Computed values

## Ba3Lu4O9 in R32, No. 155
DFT-HSE06 results
theoretical minimum vertical gap between the valence and conduction bands: 4.70 eV
expt.: Ba3Lu4O9 (R3): band gap 5.64 eV (powder, diffuse reflectance)

## Rh2UO6 in P42/mnm
DFT-HSE06 results
theoretical minimum vertical gap between the valence and conduction bands: 2.19 eV
theoretical energy gap including spin-orbit interaction: 1.95 eV

## orthorhombic Ca2Si in Pnma
DFT-HSE06 results
theoretical minimum vertical gap between the valence and conduction bands: 0.66 eV
expt.: band gap 0.9 eV (298 K)

## CaGa2S4 in P21/c
DFT-HSE06 results
theoretical minimum vertical gap between the valence and conduction bands: 3.54 eV
density: 3.18 g cm⁻³
decomposition energy (negative if stable): -35 meV per atom
expt.: CaGa2S4 (orthorhombic, Fddd): band gap 4.2 eV

## Gd3AuO6 in P-1
DFT-HSE06 results
theoretical minimum vertical gap between the valence and conduction bands: 3.48 eV
theoretical energy gap including spin-orbit interaction: 3.47 eV

## ZnInGaO4 in P21/m
HSE06+D3 results
theoretical minimum vertical gap between the valence and conduction bands: 3.31 eV
theoretical energy gap including spin-orbit interaction: 2.92 eV
density: 6.49 g cm⁻³
decomposition energy (negative if stable): 20 meV per atom
expt.: ZnInGaO4 (R-3m): band gap 3.5 eV (single crystal); ZnInGaO4 (amorphous): density 5.9 g/cm³ (film, X-ray reflectivity)

## BaO2Zn in P3121, No. 152
DFT-r2SCAN results
theoretical minimum vertical gap between the valence and conduction bands: 2.87 eV

## As3Ga5Te3 in Cm, No. 8
DFT-HSE06 results
theoretical minimum vertical gap between the valence and conduction bands: 0.94 eV